{"compound": "orthorhombic GeTe", "space_group": "Pnma", "method": "r2SCAN meta-GGA", "V/N [Å³ per atom]": 29.9, "expt.": "GeTe (Fm-3m): volume = 27.27 Å³/atom (diffraction)"}
{"compound": "tetragonal HfMgN2", "space_group": "I41/amd", "method": "Boltzmann equation in r2SCAN", "lattice thermal conductivity anisotropy ratio κ_max/κ_min at 300 K (BTE, r2SCAN)": 1.15, "minimum over directions of the lattice thermal conductivity κ_l at 300 K from r2SCAN Boltzmann transport [W/m·K]": 13.86, "r2SCAN Boltzmann-equation mean phonon linewidth relative to frequency at 300 K [%]": 1.65, "average lattice thermal conductivity at 300 K (r2SCAN) [W/m·K]": 15.3}
{"compound": "orthorhombic NaSCN", "space_group": "Pnma", "method": "r2SCAN meta-GGA", "modulus of rigidity (G) [GPa]": 8, "elastic modulus (E) [GPa]": 21}
{"compound": "orthorhombic ordered Mg0.75Hg0.25S", "space_group": "Pmn21", "system": "temperature: 300, mass of: Hg, mass: 112.4", "method": "Boltzmann equation in r2SCAN, with Hg's mass set to 112.4", "r2SCAN Boltzmann-transport lattice thermal conductivity κ_lat at 300 K, averaged over x, y and z, with the mass of one element artificially changed [W/m·K]": 4.42, "lattice thermal conductivity along the most conductive direction at 300 K (BTE, r2SCAN, atomic mass of one element changed) [W/m·K]": 4.77, "minimum over directions of the lattice thermal conductivity κ_l at 300 K from r2SCAN Boltzmann transport with mass substitution on one element [W/m·K]": 3.79, "κ_L,max/κ_L,min at 300 K (r²SCAN, BTE, mass of one element modified)": 1.26, "direction-averaged κ_L at 300 K without isotope scattering (r2SCAN phonon BTE, modified atomic mass for one element) [W/m·K]": 4.51, "r²SCAN BTE mode-averaged phonon linewidth normalized by frequency at 300 K with mass substitution on one element [%]": 1.77}
{"compound": "orthorhombic SnCu2La2", "space_group": "Cmmm", "method": "r2SCAN meta-GGA", "width of the photon-energy interval showing hyperbolic behaviour [eV]": 0.00, "chroma": 2, "L* value": 76, "a* (CIE 1976 L*a*b*)": 0.00, "colour coordinate b*": -2, "minimum ħω_p over polarizations [eV]": 2.94}
{"compound": "orthorhombic ZnHg2Te2S", "space_group": "Cmc21", "method": "strained cells' levels (r2SCAN, without spin-orbit coupling)", "conduction-band deformation potential [eV]": 6.1}
{"compound": "orthorhombic HgAgAsO4", "space_group": "Fdd2", "method": "r2SCAN+rVV10, with independent particles", "film extinction coefficient at 365 nm": 0.43, "film refractive index at 365 nm": 2.33}
{"compound": "monoclinic HfCu2Tl2S4", "space_group": "C2/m", "method": "AMSET without the carriers' screening of phonons (r2SCAN's bands fitted to HSE06's, with spin-orbit coupling)", "POP share of the total hole scattering rate at 900 K (pure crystal) [%]": 98, "AMSET peak σS² along the most favorable axis divided by σS² along the least favorable axis at equal p-type doping and 900 K": 2.2, "AMSET best-axis power factor S²σ at optimal hole doping at 900 K [μW/(cm K²)]": 10.4, "σ (p = 10¹⁹ cm⁻³, 900 K, AMSET) [S/cm]": 4, "AMSET carrier mobility at a p-type doping level of 10¹⁹ cm⁻³ and T = 900 K [cm²/(V s)]": 2}
{"compound": "rhombohedral Co2FeSc", "space_group": "R-3m", "system": "(10-14) surface plane", "method": "r2SCAN meta-GGA", "workfunction [eV]": 3.49}
{"compound": "monoclinic Ta5Pb11O26", "space_group": "C2/m", "method": "r2SCAN meta-GGA", "heat of formation [eV/atom]": -2.02}
{"compound": "monoclinic Sc3LaTe6", "space_group": "P21/m", "system": "(30-1) surface plane", "method": "r2SCAN+rVV10", "surface formation energy [J m⁻²]": 0.51}
{"compound": "tetragonal Ag4TlSe3", "space_group": "P4/mmm", "method": "r2SCAN+rVV10", "modulus of rigidity (G) [GPa]": 10, "elastic modulus (E) [GPa]": 28}